{"formula": "rhombohedral CaRu2ZrO6", "sg": "R32", "case": "external pressure of 10 GPa", "xc": "DFT (PBEsol)", "volumetric change [%]": -4.564}
{"formula": "B2 IrAl", "xc": "DFT (PBE)", "Fermi velocity averaged over the Fermi surface [10⁵ m/s]": 4.362, "unscreened plasma energy averaged over polarisation directions [eV]": 4.368, "ρ × λ (directional average) [10⁻¹⁶ Ω m²]": 22.94}
{"formula": "trigonal Re4STe7", "sg": "P3m1", "xc": "MS2", "remark": "doubtful: it includes the strain energy of another functional's geometry", "E_f [eV per atom]": 0.16}
{"formula": "cubic Be2Ge", "sg": "Fm-3m", "case": "(110)-plane biaxial strain: +2.25%", "xc": "DFT (PBE)", "average volume per atom [Å^3/atom]": 13.5}
{"formula": "orthorhombic MgSnSiO5", "sg": "Amm2", "case": "+1.6% uniaxial strain parallel to [001]", "xc": "hybrid DFT (HSE06)", "calculated Eg [eV]": 4.00}
{"formula": "Sr2ZnBi2", "sg": "Ibam", "xc": "PET-MAD-S 1.6 (machine-learned potential)", "average volume per atom [Å^3/atom]": 33.7}
{"formula": "PbSe (lead selenide)", "case": "2D sheet", "xc": "DFT (PBEsol)", "minimum optical phonon frequency ω_min at the Γ point (imaginary modes negative) [cm-1]": 36.13}
{"formula": "GeScSb3S7", "sg": "P3m1", "case": "-2% uniaxial strain along [0001]", "xc": "r2SCAN+rVV10", "average volume per atom [Å^3/atom]": 22.6}
{"formula": "trigonal VMoS2Se2", "sg": "P3m1", "xc": "PBE+D3(BJ)", "magnetic moment [μ_B/atom]": 0.13}
{"formula": "EuSnN2", "sg": "P3m1", "xc": "hybrid DFT (HSE06)", "calculated Eg [eV]": 0.00}
{"formula": "cubic CrSe2 (chromium diselenide)", "sg": "Pa-3", "xc": "DFT-LDA", "remark": "doubtful: it includes the strain energy of another functional's geometry", "energy relative to the 1T phase [meV atom⁻¹]": 37.78}
{"formula": "monoclinic HgZn5Se6", "sg": "Pm", "case": "(001)-plane biaxial strain: +1%", "xc": "DFT (r2SCAN)", "average volume per atom [Å^3/atom]": 24.1}
{"formula": "hexagonal Ta2W3CN4", "sg": "P-6m2", "xc": "TPSS", "remark": "doubtful: it includes the strain energy of another functional's geometry", "E_f [eV per atom]": -0.43}
{"formula": "tetragonal ScInN2", "sg": "P4/mmm", "case": "+0.75% uniaxial strain parallel to [001]", "xc": "DFT (PBE)", "harmonic average of the effective mass of holes over crystal directions [m_e]": 0.534, "elastic strain energy [meV atom⁻¹]": 0.385, "uniaxial tensile stress (negative in compression) [GPa]": 1.495}
{"formula": "cubic Cd4TeS3", "sg": "P-43m", "case": "+0.8% uniaxial strain parallel to [111]", "xc": "DFT (PBEsol)", "remark": "without LO-TO splitting", "highest phonon wavenumber at q = 0 (without LO–TO splitting) [cm-1]": 265}
{"formula": "cubic KNbCl6 (potassium hexachloroniobate(V))", "sg": "F-43m", "case": "(001)-plane biaxial strain: +2.4%", "xc": "PBE+D3(BJ)", "average volume per atom [Å^3/atom]": 29.8}
{"formula": "GeYSbTe4", "case": "sheet", "xc": "DFT (PBE)", "average distance from each atom to its closest neighbor [Å]": 2.996, "thickness d from the bottommost to the topmost atom [Å]": 10.77, "cell parameter a [Å]": 4.318, "avg. NN distance at the Y site (6 neighbors) [Å]": 3.099}
{"formula": "B2TaNbO8", "sg": "I-4m2", "case": "+1% uniaxial strain along [110]", "xc": "DFT-LDA", "harmonic average of the effective mass of holes over crystal directions [m_e]": 1.825, "elastic strain energy [meV atom⁻¹]": 0.643, "uniaxial tensile stress (negative in compression) [GPa]": 2.676}
{"formula": "trigonal GaAlPAs", "sg": "P3m1", "xc": "DFT-LDA", "calculated Eg [eV]": 1.08}
{"formula": "trigonal GaAlBN3", "sg": "P3m1", "case": "external pressure of 3 GPa", "xc": "DFT (r2SCAN)", "electron effective mass m* [m_e]": 0.40}
{"formula": "hexagonal Y5Sb3", "sg": "P63/mcm", "case": "-1% uniaxial strain parallel to [1-100]", "xc": "PET-MAD-S 1.6 (machine-learned potential)", "elastic strain energy [meV atom⁻¹]": 1.005, "uniaxial tensile stress (negative in compression) [GPa]": -1.158}
{"formula": "rhombohedral C (carbon)", "sg": "R-3m", "case": "(0001)-plane biaxial strain: +2.4%", "observed": "unstrained C (Fd-3m): volume 5.67 Å³/atom (313 K, diffraction)", "xc": "GFN1-xTB (tight binding)", "average volume per atom [Å^3/atom]": 9.1}
{"formula": "lithium niobite (LiNbO2)", "case": "-2.4% uniaxial strain parallel to [0001]", "xc": "DFT (PBEsol)", "harmonic average of the effective mass of holes over crystal directions [m_e]": 0.585, "elastic strain energy [meV atom⁻¹]": 4.522, "uniaxial tensile stress (negative in compression) [GPa]": -6.221}
{"formula": "CsBaI3", "sg": "Pnma", "xc": "HSE06@PBE", "calculated Eg [eV]": 4.71}